{"compound": "InSbS3", "space_group": "Pmn21", "system": "fixed BiSbS3 cell", "method": "DSH", "remark": "doubtful: a control may not isolate what it is meant to, or may not be quite as described", "calculated lowest direct band-gap energy E_dir [eV]": 1.439}
{"compound": "NaLuAs2O6", "space_group": "R3", "method": "PBEsol", "remark": "without LO-TO splitting", "highest optical phonon frequency at Γ [cm-1]": 751}
{"compound": "Ba6Bi3IBr2", "space_group": "C2/m", "method": "r²SCAN", "E_f [eV/atom]": -1.7}
{"compound": "strontium bismuth oxide SrBi2O4", "space_group": "C2/m", "system": "uniaxial [001] strain of +2%, laterally clamped", "method": "RS-DDH+SOC", "calculated lowest direct band-gap energy E_dir [eV]": 4.218}
{"compound": "BaCa", "space_group": "Cmmm", "system": "on the lattice of BaSr", "method": "r²SCAN", "remark": "without LO-TO splitting", "highest optical phonon frequency at Γ [cm-1]": 93}
{"compound": "sodium aluminum gallium sulfide Na2AlGaS4", "space_group": "I-4", "method": "PET-OMAD-S (machine-learned potential)", "remark": "without LO-TO splitting", "highest optical phonon frequency at Γ [cm-1]": 443}
{"compound": "Sn4S2SeTe", "space_group": "P4mm", "method": "HSE06", "calculated lowest direct band-gap energy E_dir [eV]": 0.345}
{"compound": "BSe", "space_group": "P-3m1", "method": "r2SCAN+D3(BJ)", "remark": "doubtful: two programs disagree under rev-vdW-DF2", "κL along the c axis at 300 K [W/(m K)]": 4.404}
{"compound": "BaLaPd6Au4 intermetallic", "space_group": "Immm", "method": "PBEsol", "remark": "without LO-TO splitting", "highest optical phonon frequency at Γ [cm-1]": 227}
{"compound": "NbAs2 (niobium diarsenide)", "space_group": "C2/m", "method": "r²SCAN", "volume [A^3/atom]": 18, "observed": "volume 18.01 Å³/atom (295 K, diffraction)"}
{"compound": "Mn2NiPt9", "space_group": "P-3m1", "system": "+1.6% biaxial strain in the (0001) plane", "method": "HSE06", "calculated electronic band gap [eV]": 0.0}
{"compound": "MgLaNi2Ga2", "space_group": "P-3m1", "method": "GAM", "E_f [eV/atom]": -0.4}
{"compound": "hafnium titanium carbide Hf3TiC4", "space_group": "P4/mmm", "method": "PET-MAD-S 1.6 (machine-learned potential)", "lowest zone-center optical phonon frequency (negative if imaginary) [cm-1]": 101.9}
{"compound": "Ti4Cr intermetallic", "space_group": "I4/m", "method": "PBEsol", "density of states within about 0.2 eV of the Fermi energy [states/eV per atom]": 1.411}
{"compound": "3R-tantalum disulfide", "space_group": "R3m", "system": "(0001) plane strained biaxially by +2%", "method": "r2SCAN+D3(BJ)", "volume [A^3/atom]": 20, "observed": "unstrained TaS2 (Fmm2): volume 35.06 Å³/atom (diffraction)"}
{"compound": "Ba3Mg3Pd3Zn2Cd", "space_group": "Cm", "method": "r2SCAN+SOC", "density of states within about 0.4 eV of the Fermi energy [states/eV per atom]": 0.532}